DFT results

Calculations on trigonal AlB$_{7}$N$_{8}$ in No. 156 (+0.5% biaxial strain in the (0001) plane) with HSE06 yield a calculated smallest direct gap of 6.322 eV.

As measured, unstrained Ta2O5 (Amm2) has a band gap of 4.0 eV (powder, diffuse reflectance). With MN15, we obtain for orthorhombic tantalum pentoxide (Ta$_{2}$O$_{5}$) in No. 59 (-3% uniaxial strain along [010]) a calculated smallest direct gap of 6.347 eV.

With PBEsol, we obtain for orthorhombic ZnAg$_{2}$SiS$_{2}$Se$_{2}$ in No. 42 (on the lattice of Ag2ZnGeS2Se2) a calculated smallest direct gap of 0.521 eV.

With HSE06, we obtain for monoclinic Ga$_{3}$Cd$_{3}$As$_{3}$SeS$_{2}$ in No. 8 a calculated smallest direct gap of 1.223 eV and a hole mass (harmonic mean over directions) of 0.155 m_e.

Calculations on LiTaRuGe in F-43m (on the lattice of LiTaRuSi) with r2SCAN yield a calculated smallest direct gap of 1.888 eV.

With AM05+U, we obtain for monoclinic In$_{2}$ZnCu$_{2}$Se$_{5}$ in No. 8 (remark: doubtful: the gap is so narrow that the bands may be crossed or inverted) a calculated smallest direct gap of 0.086 eV.

Calculations on trigonal Ba$_{3}$OS$_{2}$ in No. 164 (+0.8% uniaxial strain along [1-100]) with HSE06 yield a calculated smallest direct gap of 3.205 eV, an energy relative to the unstrained cell of 0.222 meV/atom and a uniaxial stress, positive in tension of 0.312 GPa.

Calculations on orthorhombic ZrSi$_{2}$C$_{3}$ in No. 44 (+1.5% uniaxial strain along [010]) with HSE06 yield a calculated smallest direct gap of 1.057 eV, an energy relative to the unstrained cell of 1.731 meV/atom and a uniaxial stress, positive in tension of 3.046 GPa.